Calculated properties

Crystal  Space group  System  measured  Functional  Result
orthorhombic Hf₃Ni₄Si₄  Immm  -  -  r2SCAN meta-GGA  magnetic moment 0.00 μB/atom
tetragonal Mn₇Co₃Ga₂C₂  I4/mmm  -  -  r2SCAN meta-GGA  formation energy -0.14 eV/atom
orthorhombic sodium antimonide (Na₃Sb)  Cmcm  -  Na3Sb (hexagonal, P63/mmc): density 2.67 g/cm³ (calculated from crystal structure)  DFT (PBE)  density 2.61 g/cm³; energy above competing phases 97 meV/atom; cohesive energy 1.83 eV/atom; states at Fermi level 0.00 per eV per atom
monoclinic IrSCl  P2₁/m  -  -  r2SCAN+rVV10  formation energy -0.57 eV/atom
hexagonal BeTiN₂  P6₃mc  -  -  r2SCANh  formation energy -1.45 eV/atom
tetragonal CaZnPH  P4/nmm  -  -  DFT (PBE)  density 3.55 g/cm³; energy above competing phases 18 meV/atom; cohesive energy 2.83 eV/atom
rhombohedral Na₄(BO₃)Cl  R3m  -  -  DFT (PBE)  magnetic moment 0.00 μB/atom
orthorhombic BiCuSeCl₂  Cmcm  -  -  r2SCAN+rVV10  formation energy -0.74 eV/atom
Y2BiO3Br3  P4/nmm  -  -  r2SCAN+rVV10  calculated band gap 2.82 eV
monoclinic LiAgCrF₆  C2/c  element: Cr  -  r2SCAN+U (U by linear response)  band gap by r2SCAN with its own U alone 1.94 eV
cubic TlBa₂TaO₆  Fm3̄m  -  -  r2SCAN+rVV10  magnetic moment 0.00 μB/atom
monoclinic sodium metastannate (Na₂SnO₃)  C2/m  -  -  r2SCAN+rVV10  density 4.97 g/cm³; energy above competing phases -118 meV/atom; cohesive energy 4.36 eV/atom
stephanite (Ag₅SbS₄)  -  -  volume 20.87 Å³/atom (diffraction)  DFT (PBE)  volume 22.3 Å³/atom
trigonal Ta₂WC  P3̄m1  -  -  DFT (PBE)  magnetic moment 0.00 μB/atom
rhombohedral Tl₂Co₃O₈  R3̄m  -  -  PBEsol+Gutzwiller  mass enhancement by the Gutzwiller approximation 1.23; electronic heat capacity coefficient γ by the Gutzwiller approximation, per formula unit 30.7 mJ/(mol K²); root-mean-square local moment along one axis by the Gutzwiller approximation, on the most magnetic site 1.20 μB
trigonal MgCdFe₂S₅  P3m1  -  -  r2SCAN meta-GGA  magnetisation with spins free to turn 0.00 T; net moment per magnetic atom with spins free to turn 0.00 μB